1. LaSc₆InN₈ (No. 12): GGA-PBEsol cell volume per atom 12.3 Å^3/atom
2. NbNi₂Fe (No. 123): rVV10 formation energy -0.03 eV/atom
3. CoAu₅ (No. 123): EAM (force field) C44 49.24 GPa, Poisson's ratio from the Hill-averaged bulk and shear moduli 0.408, polycrystalline longitudinal sound velocity 3.463 km/s, shear sound speed (polycrystalline) 1.367 km/s, Debye characteristic temperature from elastic data 183.0 K
4. ruthenium dioxide (No. 12), +1% equibiaxial strain in (001): MACE-MPA-0 (machine-learned potential) cell volume per atom 11.7 Å^3/atom [observed: unstrained RuO2 (P42/mnm): volume = 10.45 Å³/atom (diffraction)]
5. AgAlGeS₄ (No. 82): DFT-LDA cell volume per atom 21.1 Å^3/atom
6. LaNiO₃ (No. 74), -4.5% equibiaxial strain in (001): r²SCAN electronic DOS in a window of about ±0.2 eV centered on the Fermi energy 0.239 states/eV per atom, average in-plane stress (tensile positive) -16.77 GPa
7. La₂Au₃Sn₆ (No. 107): N12 electronic DOS in a window of about ±0.4 eV centered on the Fermi energy 0.464 states/eV per atom
8. MoReTe₄ (No. 59): HSE computed band gap E_g 0.00 eV
9. MgAg2SiTe3S (P1): HSE (remark: doubtful) directionally averaged hole effective mass (harmonic mean) 0.358 m₀
10. MgY3Al2 (P4/mmm): r²SCAN cell volume per atom 24.7 Å^3/atom
11. Ti3AuIn2 (P4/mmm): r²SCAN cell volume per atom 18.2 Å^3/atom
12. CdZrF6 (P-31c), -0.5% biaxial strain in the (0001) plane: WC computed E_g (direct) 6.008 eV
13. Nb₂TiCrN₄ (No. 74): GGA-PBEsol electronic DOS in a window of about ±0.4 eV centered on the Fermi energy 0.561 states/eV per atom, DOS spin polarization near E_F 21.08 %, maximum spin magnetic moment on a single atom 2.128 Bohr magnetons
14. TiAl₂ (No. 141), +1% equibiaxial strain in (001): TPSS computed band gap E_g 0.00 eV
15. Ta₂W₃Co₄ (No. 164): HSE total magnetic moment per atom 0.93 μB/atom
16. CsRb₂ReO₄ (No. 82), -3.6% [110] uniaxial strain: GGA-PBEsol lattice parameter c 8.367 Å, volumetric mass density 5.304 g/cm³, mean NN distance 2.199 Å, shortest O–X distance (X in the first shell) 1.829 Å, longest center-to-vertex distance in the O coordination polyhedron 1.834 Å, mean transverse strain ε_trans 1.839 %
17. Ta2Nb2Ru5Co (Cm), Cm order with 80% unlike pairs: r²SCAN cell volume per atom 15.0 Å^3/atom
18. CoTi₂Te₄ (No. 12): optB88-vdW (remark: doubtful: it includes the strain energy of another functional's geometry) formation energy -0.53 eV/atom
19. AgNi₈In₃ (No. 160), at the lattice parameters of AgCu₈In₃: r²SCAN electronic DOS in a window of about ±0.4 eV centered on the Fermi energy 1.075 states/eV per atom, DOS spin polarization near E_F -40.60 %, maximum spin magnetic moment on a single atom 0.416 Bohr magnetons
20. HgZnSe2 (P-4m2), Pm order with 67% unlike pairs: SCAN0 computed band gap E_g 1.67 eV
21. Mn₇Ru (No. 229): HSE (remark: doubtful) G_Hill 32.89 GPa, aggregate Young's modulus Y (VRH) 84.12 GPa, C11 75.91 GPa, C12 57.02 GPa, C44 70.57 GPa, Poisson's ratio from the Hill-averaged bulk and shear moduli 0.279
22. RbAgC₂N₂ (No. 166): PET-MAD-S 1.6 (machine-learned potential) C11 10.49 GPa, C12 5.99 GPa, C13 13.27 GPa, C33 60.63 GPa, C44 -0.66 GPa
23. Pb₂ScBiO₆ (No. 225): SevenNet-0 (machine-learned potential) (remark: without LO-TO splitting) highest Γ-point phonon frequency 772 1/cm
24. ordered Cd₀.₅Hg₀.₅Se (No. 123), at the lattice parameters of CdHgS₂: HSE03 electronic DOS in a window of about ±0.2 eV centered on the Fermi energy 0.210 states/eV per atom, mean magnitude of the group velocity on the Fermi surface 7.322 10⁵ m/s
25. carbon dioxide-III, 6 GPa: rev-vdW-DF2 cell volume per atom 10.9 Å^3/atom [observed: CO2 (Pa-3) at ambient pressure: volume = 14.82 Å³/atom (150 K, diffraction)]
26. MnRh2In (P4/mmm): r²SCAN electronic DOS in a window of about ±0.2 eV centered on the Fermi energy 0.396 states/eV per atom, mean magnitude of the group velocity on the Fermi surface 4.439 10⁵ m/s, DOS spin polarization near E_F 39.42 %, maximum spin magnetic moment on a single atom 4.042 Bohr magnetons
27. gold(II) sulfate (No. 82): r²SCAN volumetric mass density 6.108 g/cm³, mean NN distance 1.597 Å, lattice parameter along the a axis 6.008 Å, lattice parameter c 4.414 Å, mean distance d_avg of the 4 nearest atoms from the Au site 2.170 Å
28. Hf2Mn3Fe (R-3m): r²SCAN total magnetic moment per atom 0.92 μB/atom
29. Sn₄SiCGe₄ (No. 1), +1% equibiaxial strain in (001): GGA-PBEsol computed band gap E_g 0.00 eV
30. Ca4H6BrCl (C2/m), +1.5% uniaxial strain along [010]: r²SCAN directionally averaged hole effective mass (harmonic mean) 0.273 m₀, strain energy 0.621 meV atom⁻¹, uniaxial stress (+ tensile, − compressive) 1.026 GPa
31. CoRuCuAl2 (P4mm): HSE electronic DOS in a window of about ±0.2 eV centered on the Fermi energy 0.483 states/eV per atom
32. Mg4In2AsPN8 (Pm): HSE computed band gap E_g 3.10 eV